Computed values

Compound	Space group	Case	experimental value	Method	Average volume per atom [Å³ per atom]
monoclinic InCu7O4	P2/m, #10	-	-	MACE-MPA-0 (machine-learned potential)	14.2
orthorhombic MnAl6	Cmcm, #63	(001) plane strained biaxially by +2.25%	-	PBE	15.8
rhombohedral KTaO3	R3m, #160	-	KTaO3 (Pm-3m): volume 12.69 Å³/atom (298 K, diffraction)	PBE	13.1
In2AlN3	I-4m2	-	-	PBE	14.1
trigonal SnZn5S6	P3m1, #156	-	-	PBE+D3	21.3
orthorhombic HfTi3Se5O3	Pmm2, #25	at 3 GPa	-	MACE-MPA-0 (machine-learned potential)	18.8
rhombohedral ScInN2	R-3m, #166	(0001) plane strained biaxially by -1.2%	-	PET-OMat-S (machine-learned potential)	12.1
rock-salt YBi	-	-	-	TPSS	31.4